| Crystal | Symmetry | System | Theory | Result | expt. |
|---|---|---|---|---|---|
| Ba$_2$LaNbO$_6$ | #87 | - | DFT (r2SCAN) | net magnetic moment μ 0.00 μB per atom | - |
| Zr$_2$Cu$_3$Be | #194 | - | DFT (r2SCAN) | volume per atom 14.4 Å3/atom | - |
| Ca$_2$CuZn$_2$Sb$_3$ | #194 | nonmagnetic calculation | hybrid DFT (HSE06) | volume per atom 24.9 Å3/atom | - |
| C15 TaCo$_2$ | - | - | DFT (r2SCAN) | shear modulus 101 GPa; tensile modulus 264 GPa | - |
| Na$_4$BeN$_2$ | #166 | - | DFT (r2SCAN) | calculated band-gap energy 0.80 eV | - |
| AuPdRbCl4 | P21/c | - | DFT (r2SCAN) | ρ 4.44 g/cc; signed distance to the hull of all other phases (positive above) 27 meV/atom; atomisation energy per atom 2.96 eV atom⁻¹ | - |
| CsPaS$_3$ | #221 | - | Slack's formula on r2SCAN+rVV10's elastic constants | lattice thermal conductivity estimated with the Slack equation at 300 K 8.2 W m-1 K-1 | - |
| lithium hydride | #216 | - | DFT (PBE) | volume per atom 9.9 Å3/atom | LiH (Fm-3m): volume 8.45 Å³/atom (diffraction) |